First-principles data

Crystal	Space group	Case	Functional	Result	measured
HfS4V	P2/m	-	PBE+D3(BJ)	unit-cell parameter a 5.581 Å; b-axis length 3.416 Å; length of lattice vector c 5.934 Å; ρ 5.249 g cm⁻³; average nearest-neighbor distance 2.416 Å; β (conventional cell) 90.12 degrees	-
PbTi3O8	Cmmm	neutral O vacancy (next to 1 O, 1 Pb and 2 Ti), 24-atom cell, from the pure elements	GGA-PBEsol	formation enthalpy 1.3 eV	-
SSeTeZn3(010)	Cm	t_film = 4.1 Å	GGA-PBE	electron affinity 3.2 eV	-
Al2InGa2Sb5	C2	-	SevenNet-l3i5 (machine-learned potential)	Hill shear modulus 16.78 GPa; Young's modulus (Voigt–Reuss–Hill average) 43.66 GPa; highest Γ-point phonon frequency of the simulation cell 267.1 cm-1; alloy formation enthalpy from the C2 parent compounds In3Ga2Sb5 and Al3Ga2Sb5 2.053 meV/atom; Poisson's ratio (Voigt–Reuss–Hill average) 0.301; Vickers hardness (empirical model) 2.534 GPa	-
ZrTiO4	P21	-	GGA-PBE	calculated lowest direct bandgap 2.677 eV	ZrTiO4 (alloy, Pbcn): band gap = 3.65 eV (diffuse reflectance at room temperature)
AsGa3PSb	P3m1	-	GGA-PBEsol	V/N 24 Å^3/atom	-
CGe3	P-4m2	neutral C_{Ge} (next to 4 Ge), 32 atoms/cell	GGA-PBE	electronic density of states near the Fermi level (within about 0.4 eV) 0.128 states/eV per atom	-
CoNiGeSi	Pmm2	(110) surface, 4.4 Å film	LDA	workfunction 5.1 eV	-